DFT results

trigonal Al<sub>2</sub>InP<sub>3</sub> (P3m1), ε_[1-100] = -1%, uniaxial | GW (G0W0@PBE) | computed minimum direct energy gap: 2.392 eV
orthorhombic O<sub>4</sub>VW (Cmmm) | revPBE | atomic volume: 11.0 A^3/atom
NiBe (Pm-3m) | r²SCAN | density of states N(E) averaged over approximately E<sub>F</sub> ± 0.2 eV: 0.461 states/eV per atom | ⟨v<sub>F</sub>⟩: 4.585 10⁵ m/s | G<sub>H</sub>: 104.7 GPa | E<sub>VRH</sub>: 266.9 GPa | C<sub>44</sub>: 153.3 GPa | m.p.: 1919 K; vs experiment: Young's modulus 186 GPa (B2), melting point 1878 K
trigonal AlIn<sub>2</sub>N<sub>3</sub> (P3m1) | PBEsol | atomic volume: 13.8 A^3/atom